Calculated properties

| compound | symmetry | case | method | result | measured |
|---|---|---|---|---|---|
| FeTaSb7(BF4)7F36 | Pm | (010) surface | r2SCAN+rVV10 | surface energy per unit area 0.1 J/m² | - |
| trigonal Mg$_{4}$V$_{2}$O$_{9}$ | P$\bar{3}$c1 | - | r2SCAN | clamped-ion permittivity ε$_{∞}$ computed with the r2SCAN functional 4.56 | - |
| Pd5Pb | P6/mmm | - | r2SCAN | modulus of rigidity 37 GPa; modulus of elasticity in tension 101 GPa | - |
| tetragonal TaAu$_{2}$ | I4/mmm | - | r2SCAN | modulus of rigidity 51 GPa; modulus of elasticity in tension 141 GPa | - |
| monoclinic NbSbO$_{4}$ | C2/c | - | r2SCAN | density 5.84 g/cc; decomposition energy ΔE$_{d}$ (compound minus competing phases) 106 meV atom⁻¹; E$_{coh}$ 5.56 eV atom⁻¹ | NbSbO4 (stibiocolumbite, Pna21): density = 5.68 g/cm³ |
| rhombohedral TiBe$_{3}$(11$\bar{2}$6) surface | R$\bar{3}$m | - | r2SCAN+rVV10 | electron work function 4.5 eV | - |
| triclinic Pb$_{2}$MgZn$_{7}$Sn$_{2}$O$_{8}$ | P1 | - | r2SCAN+rVV10 | density 6.74 g/cc; decomposition energy ΔE$_{d}$ (compound minus competing phases) 132 meV atom⁻¹; E$_{coh}$ 3.81 eV atom⁻¹; D(E$_{F}$) 0.11 per eV per atom | - |
| monoclinic Cd$_{2}$In$_{2}$Te$_{5}$(40$\bar{3}$) surface | C2 | - | the study of adsorption in HSE06 (starting from r2SCAN+rVV10's structures) | E$_{ad}$ of O using HSE06 2.02 eV; E$_{ad}$ of S using HSE06 0.50 eV; oxygen adsorption energy minus sulfur adsorption energy with the HSE06 hybrid functional 1.52 eV | - |
| Sb2O3(SO4)2 | R32 | - | r2SCAN+rVV10 | mean atomic volume 12 Å3/atom | - |
| Mg4Au5Hg2 | I4/mmm | - | r2SCAN | formation enthalpy -0.4 eV atom⁻¹ | - |
| orthorhombic NbRuSi$_{2}$ | Pnma | elements: metals | LDA | E$_{form}$ of the lowest-energy stoichiometric antisite pair 2.48 eV | - |
| tetragonal Ni$_{2}$TiSn | P4/mmm | - | r2SCAN | bulk modulus K 143 GPa | - |
| PdPt3Hg4 | P4/mmm | (421) surface | PBEsol | electron work function 4.8 eV | - |
| Ti6N7 | P-3m1 | - | r2SCAN | density 5.19 g/cc; decomposition energy ΔE$_{d}$ (compound minus competing phases) 152 meV atom⁻¹; E$_{coh}$ 6.42 eV atom⁻¹; D(E$_{F}$) 0.33 per eV per atom | - |
| monoclinic Mg$_{5}$InGa$_{6}$Al$_{3}$Te$_{20}$ | C2 | - | HSE06 | calculated electronic band gap 2.4 eV | - |
| trigonal Mg$_{15}$Te$_{4}$Se$_{11}$ | P3m1 | - | r2SCAN | clamped-ion permittivity ε$_{∞}$ computed with the r2SCAN functional 4.49 | - |
| monoclinic NaTi$_{2}$Ta$_{2}$N$_{5}$ | C2/m | - | PBEsol | magnetic moment per atom 0.0 μB/atom | - |
| rhombohedral WSb$_{6}$O$_{12}$ | R$\bar{3}$ | - | HSE06 | calculated electronic band gap 3.5 eV | - |
| rhombohedral ordered Hf$_{0.75}$Zr$_{2.25}$O | R32 | - | r2SCAN | formation enthalpy -1.5 eV atom⁻¹ | - |
| trigonal CdSb$_{2}$O$_{6}$ | P321 | - | HSE06 | calculated smallest direct band-gap energy E$_{g}$,dir 3.01 eV; calculated energy gap including spin-orbit interaction 2.93 eV | CdSb2O6 (P-31m): band gap = 3.48 eV (powder, diffuse reflectance) |
| cubic Ag$_{3}$NbTe$_{4}$ | P$\bar{4}$3m | point defect $\mathrm{V_{Ag}}^{0}$ | r2SCAN+rVV10 | net magnetic moment of the vacancy supercell relative to the pristine supercell 0.00 μB | - |
| GeSi19C20 | Pm | (010) surface | band alignment (HSE06, as a correction to r2SCAN+rVV10) | HSE06 driving force for photocatalytic H₂ evolution at pH 7 0.99 eV; E(O₂/H₂O) − E$_{V}$ (HSE06, pH 7) 0.89 eV; HSE06 limiting driving force for water splitting at pH 7 on the most stable surface 0.89 eV | - |
| tetragonal Na$_{20}$CoMo$_{9}$O$_{40}$ | I$\bar{4}$ | element: O | r2SCAN+U | energy to create one oxygen vacancy on a crystal facet -0.17 eV | - |
| monoclinic Re$_{17}$OsGeAs$_{41}$(010) surface | Cm | - | r2SCAN+rVV10 | surface energy per unit area 1.3 J/m² | - |